Within DD-RSH-CAM with spin-orbit coupling, alpha-Bi2Ti4O11 is found to have a calculated bandgap of 4.43 eV. In experiments on Bi2Ti4O11 (C2/c), the optical gap is 3.24 eV (monoclinic, powder, UV-Vis diffuse reflectance).
rhombohedral LiSr3RuO6 [R-3c] was studied in HSE06 with independent particles, where its constringence from HSE06 hybrid-functional bands equals 8.9, its HSE06 high-frequency dielectric constant in the independent-particle approximation equals 4.31 and its absorption coefficient α at λ = 193 nm from the HSE06 band structure equals 42.12 per μm.
Within the bands' velocities (r2SCAN, with PBEsol's spin-orbit correction), tetragonal KIr2Sb2 [I4/mmm] is found to have a r2SCAN plasma energy including any spin-orbit correction of 3.11 eV.
Within DFT-r2SCAN, MgAuF5 [P-1] is found to have a mass density of 5.50 g/cm^3, an energy relative to competing phases of 17 meV/atom and an atomization energy per atom of 3.67 eV/atom.
hexagonal Sc4SbTe3 [P6_3/mmc] (element: Te) was studied in r2SCAN+rVV10, harmonic, where its one-dimensional root-mean-square displacement of tellurium at 298 K from dispersion-corrected r2SCAN equals 0.0837 Å.
Within DFT-PBEsol, monoclinic Y2ScTe4 [C2/m] is found to have an enthalpy of formation of -1.37 eV/atom.
monoclinic ZrMo2O8 [C2/c] was studied in r2SCAN+rVV10, where its enthalpy of formation equals -2.57 eV/atom.
CaFeO3 [Pnma] was studied in DFT-r2SCAN, where its ratio of the second-largest to the largest principal plasma energy equals 0.99, its solar absorption efficiency of a flat surface equals 61 %, its light transmittance τ_v of a layer of thickness 200 nm under daylight illumination equals 0.00 %, its localized surface plasmon resonance quality factor −ε_1/ε_2 at 555 nm equals 0.00, its optical reflectance for 555 nm light equals 35 % and its difference in reflectivity between polarization directions at a wavelength of 555 nm equals 2 points.
monoclinic LiCd2InSe4 [Cm] was studied in DFT-r2SCAN, where its shear modulus equals 15 GPa and its Young modulus equals 39 GPa.
Within AMSET without the carriers' screening of phonons (r2SCAN's bands fitted to HSE06's, with spin-orbit coupling), orthorhombic Ta2Pt3Se8 [Pbam] is found to have a polar optical phonon (POP) fraction of intrinsic hole scattering at room temperature of 91 %, an AMSET peak σS² along the most favorable axis divided by σS² along the least favorable axis at equal p-type doping and 300 K of 1.5, a (S²σ)_max for hole doping along the highest-PF axis (AMSET, T = 300 K) of 9.1 μW/(cm K²), an AMSET electrical conductivity at room temperature for a hole concentration of 10¹⁹ cm⁻³ of 31 S/cm and a μ_h (p = 10¹⁹ cm⁻³, 300 K, AMSET) of 19 cm² V⁻¹ s⁻¹.
Within DFT-r2SCAN, tetragonal Pd3Ge [I4/mcm] is found to have a magnetic moment of 0.00 μB per atom.
monoclinic Lu2WO6 [P2/c] was studied in Boltzmann equation in the hybrid HSE06, where its fractional contribution of the wave-like channel to κ_ph at room temperature (BTE, HSE06 force constants) equals 11.04 %, its κ_L anisotropy (max/min) at room temperature from the HSE06 phonon BTE equals 1.35, its min. principal κ_L (300 K, BTE, HSE06) equals 3.74 W/(m K), its average phonon linewidth-to-frequency ratio at room temperature from the Boltzmann transport equation with HSE06 equals 2.11 % and its average lattice thermal conductivity at room temperature (HSE06) equals 4.51 W/(m K).
8H-SiC was studied in an independent-particle absorption spectrum (r2SCAN+rVV10, shifted to HSE06's gap), where its calculated offset of the absorption edge above E_g equals 1.71 eV, its birefringence at 589 nm equals 0.034 and its RI at 589 nm equals 2.57. Experimentally, SiC (8-layer polytype, P63mc) has a size of the birefringence of 0.0377 (doped, at 584 nm, interference fringes in a prism). Experimentally, SiC (hexagonal, P63mc) has a refractive index of 2.68 (single crystal, at 495.9 nm, 298 K).
Within DFT-r2SCAN, monoclinic Sc6S5(10-1) surface [C2/m] is found to have a surface energy σ of 0.70 J/m².
hexagonal MoN [P6_3/mmc] was studied in DFT-r2SCAN, where its magnetic moment equals 0.00 μB per atom.
tetragonal SiTe2 [I-42d] was studied in HSE06+D3, where its enthalpy of formation equals -0.05 eV/atom.